DFT results

| Compound | Space group | System | Functional | Result | lab value |
|---|---|---|---|---|---|
| Sc8Ti13C19 | P-3 | (11-21) surface | DFT (r2SCAN) | surface energy γ 1.9 J m⁻² | - |
| Ba₄AgCu₃S₄F₄ | P4̄2m, No. 111 | (110) surface plane | DFT (r2SCAN) | surface energy γ 0.7 J m⁻² | - |
| LiPt | P6̄m2, No. 187 | - | DFT (r2SCAN) | atomic volume 14 Å^3/atom | volume = 13.62 Å³/atom (diffraction) |
| Cs₂HgSnS₄ | C2/m, No. 12 | - | r2SCAN+rVV10 | atomic volume 33 Å^3/atom | - |